GeSi2 (Imm2) was studied in GFN1-xTB (tight binding), where its lowest zone-center optical phonon frequency (negative if imaginary) equals 86.35 1/cm.
Within DFT-PBEsol, the strontium calcium hafnium oxide SrCaHf2O6 (Imm2) (remark: doubtful) is found to have a directionally averaged hole effective mass (harmonic mean) of 0.785 m₀.
Experiment gives unstrained CsMnCl3 (R-3m) a volume of 27.94 Å³/atom (diffraction). Within PET-OMat-S (machine-learned potential), the cesium manganese chloride CsMnCl3 (R-3m) (+3% uniaxial strain parallel to [1-100]) (remark: not the ground state) is found to have a mean atomic volume of 29.7 Å3/atom.
SnSi6C7 (R3m) ((0001)-plane biaxial strain: -2%) was studied in DFT-r2SCAN, where its electron effective mass m* equals 0.40 m₀.
Within DFT-PBEsol, TaHfSi2 (R-3m) is found to have a mean atomic volume of 17.5 Å3/atom.
In the lab, SrSe (Fm-3m) shows a volume of 30.23 Å³/atom (diffraction). Within DFT-PBEsol, rock-salt SrSe is found to have a mean atomic volume of 29.7 Å3/atom.
Within DFT-r2SCAN, α-Na2IrO3 (+2.4% uniaxial strain parallel to [010]) is found to have a net spin moment of 0.17 μB per atom.
Within DFT-PBEsol, In2SbAs (P-4m2) is found to have an a-axis length of 4.444 Å, a c lattice constant of 6.296 Å, a density of 5.693 g cm⁻³ and an average nearest-neighbour interatomic distance of 2.695 Å.